Computed values

rev-vdW-DF2 gives Mg2Al2S2Se3 (P-3m1) a volume per atom of 22 Å³ per atom.
PBEsol+D3 predicts that Ca6SnSiO2 (P4/mmm) has a volume per atom of 21 Å³ per atom.
HSE06+D3 gives C6H12 (P2_1/c) (under an applied pressure of 3 GPa) a volume per atom of 6 Å³ per atom. Experimentally, C6H12 (P21/c) at ambient pressure has a volume of 8.02 Å³/atom (110 K, diffraction).
LDA gives C2Cl4N3Bi (Cmcm) a volume per atom of 19 Å³ per atom.
PET-OMAD-S (machine-learned potential) gives SrCaAg4Ge2S8 (P222) a volume per atom of 21 Å³ per atom.
PBEsol gives PbCd3Se3Te (Pmm2) a volume per atom of 32 Å³ per atom.
WC gives FeAuSb4 (P2/m) (+3% biaxial strain parallel to (001)) a volume per atom of 24 Å³ per atom.
HSEsol predicts that bcc antimony has a volume per atom of 25 Å³ per atom. As measured, Sb (R-3m) has a volume of 30.20 Å³/atom (diffraction).
r2SCAN gives Sr2ScRuO6 (C2/m) a volume per atom of 13 Å³ per atom.
LDA predicts that BaAuP (P-6m2) ([0001] axis strained uniaxially by +1.5%) has a volume per atom of 25 Å³ per atom.
optPBE-vdW gives Ta3Ru (P4/mmm) a volume per atom of 17 Å³ per atom.
PET-OMat-S (machine-learned potential) predicts that Sc4WMn5 (P4/mmm) has a volume per atom of 15 Å³ per atom.